Calculated properties

Task: estimate the MACE-MPA-0 (machine-learned potential) result for rhombohedral GaAl2B2Sb5 in R3m, no. 160.
Answer: volume 25.0 Å³ per atom

Q: What does r²SCAN give for tetragonal CaCoGe in P4/nmm, no. 129?
A: The volume is 18.7 Å³ per atom.

Task: estimate the r²SCAN result for TiW2Al6 in C222.
Answer: volume 15.6 Å³ per atom

Q: What does MACE-MPA-0 (machine-learned potential) give for tetragonal PdAgSn in P4/nmm, no. 129?
A: The volume is 19.5 Å³ per atom.

Task: estimate the MACE-MPA-0 (machine-learned potential) result for tetragonal Mn3Au4In in I4/mmm, no. 139 (remark: not the ground state).
Answer: volume 17.5 Å³ per atom

Q: What does r2SCAN+D3(BJ) give for tetragonal Ca3Fe2O5Br2 in I4/mmm, no. 139?
A: The volume is 15.5 Å³ per atom.

Task: estimate the GGA-PBEsol result for monoclinic YAgSe2 in C2/m, no. 12.
Answer: volume 24.8 Å³ per atom

Task: estimate the r2SCAN+D3(BJ) result for bismuthinite (bismuth trisulfide) (-3% [001] uniaxial strain).
Answer: volume 24.7 Å³ per atom
In the lab, unstrained Bi2S3 (Pnma) shows a volume of 25.36 Å³/atom (diffraction).

Task: estimate the GGA-PBEsol result for tetragonal SrAuCuGe2 in I-4m2, no. 119.
Answer: volume 19.6 Å³ per atom

Task: estimate the SevenNet-l3i5 (machine-learned potential) result for tetragonal Hf4MoSi3 in I4/mcm, no. 140.
Answer: volume 17.5 Å³ per atom

Task: estimate the rev-vdW-DF2 result for orthorhombic SbH3 (stibane) in Ama2, no. 40 (remark: doubtful).
Answer: volume 17.6 Å³ per atom

Task: estimate the revTPSS result for Nb2CrAg in P4/mmm (remark: doubtful: it relaxed to a cell whose proportions differ from the given one's by over 8%).
Answer: volume 16.2 Å³ per atom